{"compound": "Al2W3", "space_group": "R-3m", "method": "DFT-r2SCAN", "density of states within about 0.2 eV of the Fermi level [states/eV per atom]": 0.474}
{"compound": "WCo2Ni", "space_group": "I4/mmm", "system": "at 5 GPa", "method": "vdW-DF2", "net magnetic moment [μB per atom]": 0.0}
{"compound": "C₂₄H₅₆BiI₉N₄", "space_group": "P1̄", "system": "[010] axis strained uniaxially by +3%", "lab value": "unstrained C24H56BiI9N4 (P-1): optical gap = 1.58 eV (absorption onset)", "method": "DFT-HSE06", "calculated band gap [eV]": 2.9}
{"compound": "L12 TiPd₃", "system": "biaxial ε_∥ = +1.2%, (111) plane", "lab value": "unstrained TiPd3 (Pm-3m): a = 3.82 Å (diffraction)", "method": "DFT-r2SCAN", "lattice constant a [Å]": 3.914, "density [g/cm³]": 10.17, "mean distance to the nearest neighbour [Å]": 2.749, "shortest distance from Pd to its first shell of neighbours [Å]": 2.749, "longest distance from Pd to its first shell of neighbours [Å]": 2.786, "strain normal to the (111) plane [%]": -0.791}